* SnP$_{2}$O$_{7}$ [P2$_{1}$/c]: r2SCAN cell volume per atom 13.7 Å^3/atom [experiment: SnP2O7 (Pa-3): volume 14.04 Å³/atom (diffraction)]
* Ti$_{3}$TaFe [C2/m]: r2SCAN cell volume per atom 15.7 Å^3/atom
* Sr$_{4}$AuSn [C2/c]: r2SCAN cell volume per atom 39.5 Å^3/atom
* C$_{10}$H$_{10}$HgI$_{2}$N$_{4}$ [P$\bar{1}$]: r2SCAN+rVV10 cell volume per atom 12.9 Å^3/atom
* Sr$_{2}$YGeSe$_{5}$ [Cmc2$_{1}$]: r2SCAN+rVV10 cell volume per atom 27.2 Å^3/atom
* C$_{3}$H$_{8}$N$_{10}$O [P$\bar{1}$]: r2SCAN+rVV10 cell volume per atom 8.7 Å^3/atom [experiment: volume 9.26 Å³/atom (298 K, diffraction)]
* La$_{3}$Ni$_{13}$B$_{2}$ [P6/mmm]: r2SCAN cell volume per atom 13.3 Å^3/atom
* Rb4AgZn3F12 [Im-3m]: r2SCAN cell volume per atom 14.6 Å^3/atom